Computed values

With r²SCAN, we obtain for orthorhombic InAlPSb (P222_1, no. 17) a V/N of 27 A^3/atom.
With LDA, we obtain for trigonal Mg2Zn2S3Te (P3m1, no. 156) (remark: without LO-TO splitting) a highest optical phonon frequency at Γ of 399 cm⁻¹.
Calculations on tetragonal Mg4CuGa (I422, no. 97) (-3% biaxial strain in the (100) plane) with LDA yield a DOS near EF (about ±0.2 eV) of 0.351 states/eV per atom and an average in-plane stress (tensile positive) of -2.441 GPa.
With SCAN0, we obtain for CoSbS (Pca21) a V/N of 16 A^3/atom. Experiment gives CoSbS (Pmn21) a volume of 17.15 Å³/atom (diffraction).
Calculations on tetragonal WPd2 (I4/mmm, no. 139) with PBEsol yield a formation energy from the elements of 0.0 eV/atom.
Calculations on tetragonal YCo2BGe (I4mm, no. 107) with MS2 (remark: doubtful: it includes the strain energy of another functional's geometry) yield a formation energy from the elements of -0.5 eV/atom.
With PET-OMat-S (machine-learned potential), we obtain for rhombohedral CaReF6 (R-3, no. 148) (-2% biaxial strain in the (11-20) plane) a strain-induced change in total energy of 1.740 meV/atom and an average in-plane stress (tensile positive) of -0.661 GPa.
Calculations on BaMgC2N4 (P2/m) with TM yield a V/N of 14 A^3/atom.
Calculations on rhombohedral BaPdNiSi (R3m, no. 160) (on the lattice of BaPdNiGa) with r²SCAN yield an electrical resistivity at 300 K of 20 μΩ·cm.
With SevenNet-0 (machine-learned potential), we obtain for tetragonal La2NiAg (P4/mmm, no. 123) a formation energy from the elements of -0.3 eV/atom.
Calculations on rhombohedral Pb2ZnSnTe4 (R-3m, no. 166) (on the lattice of Pb2CdSnTe4) with LDA yield a calculated bandgap energy of 0.0 eV.
With HSE06, we obtain for orthorhombic Ga3AlPAs3 (Pmm2, no. 25) (+1.5% uniaxial strain along [010], other dimensions held) a calculated smallest valence-to-conduction band gap at the same k-point of 1.722 eV.